First-principles data

ordered AlSb0.2As0.8 [Immm] by HSE06 => V/N 19.1 Å³/atom
YCu3P [I4mm] by HSE06 => V/N 15.6 Å³/atom
LaInSe3 [P21/m] by r²SCAN => V/N 29.8 Å³/atom
PdB [Cmcm] by r²SCAN => V/N 10.4 Å³/atom
ordered In0.5Al0.5P [C2/m] by HISS => V/N 17.9 Å³/atom
ordered Au2Sn0.5Si0.5Bi2 [Pm], (001)-plane biaxial strain: -0.75% by HSE06 => V/N 26.1 Å³/atom
ordered GaMo0.5W0.5O4F [P-4m2], +0.8% [100] uniaxial strain by r²SCAN => V/N 13.1 Å³/atom
Al2BP2As [P3m1], (10-10)-plane biaxial strain: -0.5% by PBEsol => V/N 18.1 Å³/atom
BaTl2Te4 [Cccm] by PET-OMAD-S (machine-learned potential) => V/N 37.1 Å³/atom
ordered SnS0.25Se0.5Te0.25 [C2/m] by optB88-vdW => V/N 29.4 Å³/atom
NiAs-type PtSn, (0001)-plane biaxial strain: -0.75% by revTPSS => V/N 19.7 Å³/atom; vs measured: unstrained PtSn (P63/mmc): volume 19.91 Å³/atom (diffraction)
ordered Mg0.5Cd0.5SnPAs [P1], +3% [100] uniaxial strain by PET-OMat-S (machine-learned potential) => V/N 27.7 Å³/atom